Computed values

tetragonal Au2MgZnAs2 in P-4m2, no. 115; DFT (PBEsol); V/N 19.5 Å³/atom
CdI2-type silicon(IV) sulfide, uniaxially strained by +1.5% along [11-20]; PBEsol+D3; V/N 17.6 Å³/atom; vs experiment: unstrained SiS2 (I-42d): volume 21.34 Å³/atom (diffraction)